Crystal; Symmetry; Case; Theory; Remark; Result; measured
Mn4SnC2As; P-6m2; -; r²SCAN; "not the ground state; doubtful"; E_f -0.04 eV/atom; -
MgSc2SiO6; P-6m2; -; LDA+U; -; calculated bandgap 2.33 eV; -
AlMn; P4/mmm; -1.2% biaxial strain in the (001) plane; WC; not the ground state; "density of states within about 0.4 eV of the Fermi energy 1.307 states/eV per atom; largest atomic spin magnetic moment 1.573 μ_B"; unstrained AlMn (τ, P4/mmm): ordered moment 1.94 μB (for Mn)
Sb2Al2NAs3; P-4m2; -; LAK; -; atomic volume 24.8 Å³ per atom; -
ZrSe3 (zirconium triselenide); P2_1/m; -; rev-vdW-DF2; -; median energy of optical excitations 3.356 eV; -
Sc2GeO5; C2/c; under uniaxial strain of -2% in the [010] direction; PBEsol; -; static dielectric constant 12.4; -
MnNiGe; P63/mmc; spins up-up-down-down; LDA (VWN); -; magnetization M 0.00 μB/atom; -
CdH12TeO9; R3; external pressure of 4.5 GPa; DSH; -; calculated bandgap 7.69 eV; -
CuPN2; I-42d; +0.8% biaxial strain in the (100) plane; r²SCAN; -; conduction-band effective mass 0.41 m_e; -
C8H6S2; P2_1/c; -; PBE0; -; calculated minimum direct band gap 4.186 eV; -
Ge3C2; I-4m2; -; rev-vdW-DF2; -; atomic volume 15.3 Å³ per atom; -
K2TaBr6; Fm-3m; -; LDA; -; atomic volume 28.0 Å³ per atom; -
LaAuAl; P-6m2; -; MS-PBEl; -; E_f -0.78 eV/atom; -
Y3Pt2Hg3; P-62m; -; TPSS; -; calculated bandgap 0.00 eV; -
CaNi3CuB; P6/mmm; -; PBEsol; -; density of states within about 0.4 eV of the Fermi energy 0.374 states/eV per atom; -
BaPtSi3; I4mm; -; WC; -; atomic volume 19.4 Å³ per atom; -
cubic perovskite silver tantalate; -; using the KTaO3 cell parameters; B3LYP; -; "calculated minimum direct band gap 4.027 eV; VRH shear modulus G 97.29 GPa; Hill-averaged Young's modulus 250.4 GPa; single-crystal elastic constant C11 394.1 GPa; single-crystal elastic constant C12 96.67 GPa; single-crystal elastic constant C44 72.75 GPa"; -
C16H11N3; P-1; external pressure of 4 GPa; HLE16; -; calculated minimum direct band gap 1.808 eV; -
TiTaGaC; P-3m1; -; PET-MAD-S 1.6 (machine-learned potential); without LO-TO splitting; ω_max(Γ) 623 1/cm; -
Cd3SeTe2; P-3m1; -; vdW-DF-C09; -; density of states within about 0.2 eV of the Fermi energy 0.393 states/eV per atom; -
Rb3FeH6; Fm-3m; -; LDA; -; "Poisson's ratio (Voigt–Reuss–Hill average) 0.243; speed of sound (longitudinal, polycrystalline) 3.693 km/s; polycrystalline shear wave velocity 2.151 km/s; Debye temperature from elastic wave velocities 291.3 K"; -
NaAs4N3O6; P6/mmm; -; LDA; -; atomic volume 15.1 Å³ per atom; -
ZnSiPSb; Cc; -; HSE06; -; E_f -0.17 eV/atom; -
ZrSb; P2_13; -; LDA (VWN); -; density of states within about 0.2 eV of the Fermi energy 0.420 states/eV per atom; -
C14H14N4O6; P-1; -; PET-OMat-S+D3(BJ) (machine-learned potential); -; lowest Γ-point phonon frequency excluding acoustic modes (imaginary reported as negative) 49.80 1/cm; -
V2OF5; C2; -1.2% biaxial strain parallel to (001); SevenNet-l3i5 (machine-learned potential); -; atomic volume 13.6 Å³ per atom; -
ordered Ge0.5Sn0.5S0.25Te0.75; P4mm; -; LDA (VWN); doubtful: the gap is so narrow that the bands may be inverted; conduction-band effective mass 0.19 m_e; -
Mn5Al; Cmmm; -; PET-OMat-S (machine-learned potential); -; atomic volume 11.4 Å³ per atom; -
MnGe; P213; -; r²SCAN-L; -; "density of states within about 0.2 eV of the Fermi energy 0.362 states/eV per atom; spin polarization ratio near the Fermi energy -39.01 %; largest atomic spin magnetic moment 2.259 μ_B"; ordered moment 1.83 μB (B20 cubic, for Mn, 10 K, neutron powder diffraction)
MnPd2PtNi4; P4/mmm; -; r²SCAN; -; atomic volume 12.8 Å³ per atom; -
Ag2TiS2Te; Cmc2_1; -; PBEsol; -; calculated minimum direct band gap 0.754 eV; -
NbW2Re4; I4mm; -; r²SCAN; -; "density ρ 18.37 g/cm3; mean nearest-neighbour distance 2.698 Å; lattice parameter a 3.141 Å; c-axis lattice parameter 22.09 Å; ⟨d_NN⟩ (Re site, 8-fold coordination) 2.720 Å"; -